Pd3Sn (Pm-3m): theory against experiment

Volume: calculated: BEEF-vdW 16.89 Å³/atom | experiment: 15.71 Å³/atom (diffraction); 15.61 Å³/atom (diffraction)